First-principles data

[HSE06] CaRh2O4 [#62]: V/N = 10.7 A^3/atom; vs lab value: volume = 10.48 Å³/atom (diffraction)
[r²SCAN+rVV10] CsRbCr2Br6 [#9]: V/N = 30.7 A^3/atom
[PBE] ScCrN2 [R-3m]: E_form = -1.22 eV per atom
[r2SCAN] HfZr2 [#191]: E_form = -0.03 eV per atom
[PBE] TiNbC2 [R-3m]: net spin moment = 0.00 Bohr magnetons per atom
[r2SCAN] UTa2C2 [#164]: E_form = -0.45 eV per atom
[r2SCAN] Sr3VN3 [Cmcm]: V/N = 18.7 A^3/atom
[r2SCAN] Ce2Ru5Ge4 [#69]: net spin moment = 0.17 Bohr magnetons per atom